Simulation summary

Formula & Space group & System & experiment & Method & Calculated minimum direct band gap [eV] \\
\hline
orthorhombic CaPtP (110) surface & Pmc21, no. 26 & 11.5 Å thick & - & HISS & 0.339 \\
Al4PAs2Sb & I-42m & (100) surface, 14.4 Å film & - & HSE06 hybrid DFT & 0.970 \\
monoclinic AuAlS2 (110) surface & P2/c, no. 13 & 15.7 Å thick & - & HISS & 2.223 \\
alpha-LiMgN & F-43m, no. 216 & - & LiMgN (alloy, Fm-3m): band gap = 3.3 eV & GW (G0W0@r2SCAN) & 3.978 \\
orthorhombic KTlCu2Cl4 (100) surface & I222, no. 23 & 11.0 Å thick & - & N12 & 2.747 \\
cubic CaF2 (311) surface & Fm-3m, no. 225 & 9.8 Å thick & bulk CaF2 (fluorite, Fm-3m): smallest direct gap = 11.7 eV (single crystal, Γ15-Γ1 interband transition, above exciton peak, reflection spectra) & HISS & 8.719 \\
tetragonal Sr2Ti2As2OF2 (100) surface & I4/mmm, no. 139 & 8.0 Å thick & - & DFT-LDA & 0.220 \\
Ca2AlNbO6 & P21/c & (010) surface, 8.1 Å film & - & GGA-PBEsol & 2.788 \\
monoclinic Sc3BiS6 & P21/m, no. 11 & - & - & HSE06 hybrid DFT & 2.433 \\
ilmenite ZnSnO3 (10-11) surface & - & 13.1 Å thick & bulk ZnSnO3 (R-3): band gap = 3.7 eV (powder, optical absorption) & r2SCAN+D3(BJ)-ATM & 1.841 \\
tetragonal AcZn2VN4 & I-42m, no. 121 & - & - & HSE06 hybrid DFT & 2.776 \\
orthorhombic Ag2S3 & Fdd2, no. 43 & - & - & HISS & 2.480 \\
MgCN2 & - & (11-20)-oriented film, approximately 8 Å thick & - & GGA-PBEsol & 3.467 \\
trigonal ordered GaSe0.5S0.5 & P-3m1, no. 164 & nanosheet, 1-layer slab & - & HSE06@PBE & 3.281 \\
monoclinic Ba2GeO2Te2 & P21/m, no. 11 & - & - & HSE06 hybrid DFT & 1.525 \\
hexagonal CdO (10-10) surface & P63/mmc, no. 194 & 10.0 Å thick & bulk CdO (rock salt, Fm-3m): smallest direct gap = 2.3 eV & r2SCAN meta-GGA & 0.848 \\
monoclinic BaInTaO5 & C2/c, no. 15 & - & - & HSE12s & 4.536 \\
Hg4ZnSe2Te3 & R3m & (11-20) surface, 6.6 Å film & - & HSE06 hybrid DFT & 1.553 \\
tetragonal ThNAt & P4/nmm, no. 129 & nanosheet, 3 layers thick & - & optB86b-vdW & 2.544 \\
Rb2AgNbS4 & Fddd & - & - & GGA-PBEsol & 2.204 \\
monoclinic HgZn4SeTe4 (010) surface & Cm, no. 8 & 6.4 Å thick & - & HSE06 hybrid DFT & 2.376 \\
tetragonal AgBGeO4 (100) surface & I-4, no. 82 & 4.9 Å thick & - & HSE06 hybrid DFT & 4.298 \\
monoclinic Bi2Sb4STe8 & Cm, no. 8 & - & - & HSE06+D3 & 0.493 \\
orthorhombic LaI3 & Cmcm, no. 63 & - & - & HISS & 3.208 \\